Computed values

In experiments on GaS (P63/mmc), the volume is 21.57 Å³/atom (diffraction). Within HSE06+D3(BJ), monoclinic GaS (gallium monosulfide) (space group C2/m) is found to have an average volume per atom of 20.9 Å^3/atom.
tetragonal Mn₄RhAu₃ (space group I4/mmm) was studied in SevenNet-0 (machine-learned potential) (remark: not the ground state), where its average volume per atom equals 16.1 Å^3/atom.
Cd2Zn3Se5 (space group R3m) was studied in GGA-PBEsol, where its heat of formation equals -0.60 eV/atom.
TaNbNi (space group P4/nmm) was studied in optPBE-vdW, where its average volume per atom equals 15.8 Å^3/atom.
Mo2PtRh (space group I4/mmm) was studied in r2SCAN+rVV10, where its density of states within about 0.2 eV of the Fermi energy equals 0.667 states/eV per atom and its average electron speed at the Fermi level equals 5.252 10⁵ m/s.
Within GGA-PBEsol, Rb2NbSeBr3F2 (space group Fmm2) is found to have a heat of formation of -1.89 eV/atom.
rhombohedral LaNiCuGa (space group R3m) (uniaxial [1-100] strain of +3%, laterally clamped) was studied in r²SCAN, where its mean distance to the closest neighbouring atom equals 2.557 Å, its shortest Ga nearest-neighbour distance equals 2.463 Å and its longest Ga–X distance (X = first-shell neighbor) equals 2.587 Å.
B2Al3P2As3 (space group R3m) was studied in GGA-PBEsol, where its average volume per atom equals 18.1 Å^3/atom.
Within DFT-LDA, monoclinic Zn₂Sn₂AsBi₃ (space group C2) is found to have an average volume per atom of 30.4 Å^3/atom.
tetragonal AgLa₂Zn₃Al₄ (space group P-4m2) was studied in PET-MAD-S 1.6 (machine-learned potential), where its elastic modulus C44 equals 53.47 GPa, its VRH Poisson's ratio equals 0.288, its longitudinal wave velocity of the polycrystalline aggregate equals 4.691 km s⁻¹, its speed of sound (shear waves, polycrystal) equals 2.561 km s⁻¹ and its Debye temperature from elastic wave velocities equals 313.6 K.
Within rVV10, 1T-platinum disulphide (+3.38% shear deformation between [1-100] and [0001]) is found to have a strain energy of 1.762 meV atom⁻¹ and a shear component of the stress tensor of 0.846 GPa.
Within HSE, monoclinic PbBrI (space group P2₁/m) (biaxially strained by +1% in the (100) plane) is found to have a computed direct band gap of 3.178 eV.